GeSe2Sr [Pmc21, no. 26] was studied in Boltzmann equation in r²SCAN, where its wave-like tunneling fraction of the lattice thermal conductivity at 300 K from the Boltzmann transport equation with r2SCAN equals 7.00 %, its max-to-min anisotropy ratio of the phonon thermal conductivity at 300 K from r²SCAN BTE calculations equals 1.98, its lattice contribution to the thermal conductivity along the least conducting axis at 300 K, calculated by solving the BTE with the r²SCAN functional equals 1.27 W/mK, its average phonon broadening relative to mode frequency at 300 K from the BTE with the r2SCAN functional equals 2.30 % and its direction-averaged lattice contribution to the thermal conductivity at 300 K from Boltzmann transport theory at the r2SCAN level equals 1.88 W/mK.

the O6SbTiTl(10-12) surface [P312, no. 149] was studied in r2SCAN, where its surface energy γ equals 1.03 J/m2.

Within r2SCAN, the GeInPd4(210) surface [Pnma, no. 62] is found to have a workfunction of 4.68 eV.

the cubic Nb3Sn(321) surface was studied in r2SCAN, where its surface energy γ equals 2.13 J/m2.

Cl [Cmce, no. 64] was studied in a calculation of effective masses (r²SCAN on HSE06's structure, without spin-orbit coupling), where its electron DOS mass equals 5.10 m_e, its DOS effective mass md* for holes equals 14.47 m_e, its average hole effective mass equals 6.47 m_e, its smallest splitting between the lowest and next conduction bands near the conduction band minimum equals 0.33 eV, its lightest principal electron mass equals 2.16 m_e and its electron effective mass in the heaviest direction equals 11.57 m_e.

AgDyIn2 [I4/mmm, no. 139] was studied in r2SCAN (remark: 4f moments left out), where its net magnetization equals 0.00 Bohr magnetons per atom.

the O2Ru(101) surface [I41/amd, no. 141] was studied in r2SCAN, where its workfunction equals 5.31 eV. In experiments on O2Ru (tetragonal, P42/mnm), the work function is 5.2 eV.

Within r²SCAN, quasi-harmonic to first order, keithconnite (Pd20Te7) is found to have a direction-averaged linear expansion coefficient αL(300 K) computed with the r2SCAN functional of 13.2 10⁻⁶/K, an average linear thermal expansion coefficient from 300 to 1000 K calculated with r2SCAN of 13.5 10⁻⁶/K, a r2SCAN Grüneisen parameter γ at 300 K of 2.06 and a thermal pressure coefficient αK_T at 300 K calculated with r²SCAN of 4.88 MPa/K.

Within r²SCAN+rVV10, Au3Er3Sb4 [I-43d, no. 220] is found to have a G of 47 GPa and an elastic modulus of 120 GPa.

AlCu2GaTe4 [I-4, no. 82] was studied in r2SCAN, where its G equals 28 GPa and its elastic modulus equals 71 GPa.

Rb2HgSnSe4 [I-42m] was studied in r²SCAN+rVV10, where its G equals 14 GPa and its elastic modulus equals 35 GPa.

Within r2SCAN, the (211) surface of LuPd2Si [Pnma] is found to have a surface energy γ of 1.53 J/m2.

SrVO2(PO4) [P21/c] was studied in r²SCAN with the gap of HSE06, with independent particles, where its film extinction coefficient at 365 nm equals 0.00 and its film RI at 365 nm equals 2.09.

AgAlHg2Se4 [I-42m, no. 121] was studied in HSE06, where its computed Eg^dir equals 0.99 eV.

Cr3Si-type GeV3 (wavelength: 633, thickness: 10) was studied in PBEsol, from the optical spectrum, where its ωp,intra equals 3.47 eV.

Within r²SCAN, with independent particles, Cu3GeS4 [I-42m] is found to have a film extinction coefficient at 365 nm of 0.70 and a film RI at 365 nm of 2.73.

Within Boltzmann equation in r²SCAN+rVV10, MgBeTe2 [I-42d] (temperature: 100) is found to have a direction-averaged lattice contribution to the thermal conductivity at 100 K from Boltzmann transport theory at the r2SCAN level of 55.05 W/mK, a lattice contribution to the thermal conductivity along the least conducting axis at 100 K, calculated by solving the BTE with the r²SCAN functional of 52.28 W/mK, a max-to-min anisotropy ratio of the phonon thermal conductivity at 100 K from r²SCAN BTE calculations of 1.08 and an average phonon broadening relative to mode frequency at 100 K from the BTE with the r2SCAN functional of 0.07 %.

Within r2SCAN, Cu2In2S3Te [C2, no. 5] is found to have a mean atomic volume of 23.2 Å3/atom.

CaN2Sn [Pna21, no. 33] was studied in HSE06, where its computed Eg^dir equals 2.47 eV. When CaN2Sn (R-3m) is measured, the band gap is 2.3 eV (UV-vis diffuse reflectance).

Er2GaSe [Cmcm] was studied in HSE06 (remark: 4f levels left out), where its computed bandgap energy equals 0.00 eV.

Within r2SCAN, the PdPt8(301) surface [I4/mmm, no. 139] is found to have a surface energy γ of 1.66 J/m2.

Within r2SCAN, PdSn3Sr2 [P3m1, no. 156] (treated as non-magnetic) is found to have a theoretical density of 5.79 g/cm^3 and a DOS at EF of 0.795 per eV per atom.

Within the bands' velocities (r²SCAN, with PBEsol's spin-orbit correction), Hf2InNb [Cmcm, no. 63] (spin-orbit: if heavy) is found to have a bare plasma frequency from the r2SCAN functional, after any correction for spin-orbit effects of 2.72 eV.

LiHgVO4 [Cmcm] was studied in r²SCAN+U, where its bulk modulus equals 61 GPa.

the Ba2O5W(001) surface [Pnma, no. 62] was studied in r2SCAN, where its VBM depth below vacuum equals 3.93 eV.

Within r2SCAN, the HfN2Zr(10-14) surface [R-3m, no. 166] is found to have a surface energy γ of 1.62 J/m2.

InNZr2 MAX phase was studied in r²SCAN, for the best-conducting or the mean polarisation (remark: above a zero of ε1 at 0.67 eV that is too damped to count), where its first plasmon energy Ep (best-conducting or mean polarisation) equals 14.50 eV.

Within r2SCAN, Ba3Mg2O14Si4Sr [Cm, no. 8] is found to have a net magnetization of 0.00 Bohr magnetons per atom.

Within r²SCAN+DMFT at 600 K with a fixed double counting, GaMnNi3 [C2/c, no. 15] is found to have a DMFT luminous transmittance of a 10 nm thick metallic film of 24 %, an Eg from paramagnetic DMFT optics of 0.0 eV, a ∫σ_DMFT(ω)dω/∫σ_band(ω)dω for ħω below 0.5 eV of 103 %, an optical absorption coefficient α at λ = 5000 nm (DMFT) of 30.1 per μm, a reflectance at a wavelength of 5000 nm from dynamical mean-field theory of 85 % and a DMFT solar absorptance of a flat surface of 37 %.

Within Boltzmann equation in r²SCAN+rVV10, GeSeSn4Te4 [R3m, no. 160] is found to have an average phonon broadening relative to mode frequency at 300 K from the BTE with the r2SCAN functional of 9.80 %.

Within r2SCAN, Al2InP3 [Cc, no. 9] is found to have a bulk modulus of 83 GPa.

Within r²SCAN with the coupling to phonons, RhCu4 [I4/m] is found to have a Sommerfeld coefficient γ (r2SCAN, SOC-corrected where applicable) of 4.61 mJ/(mol K²).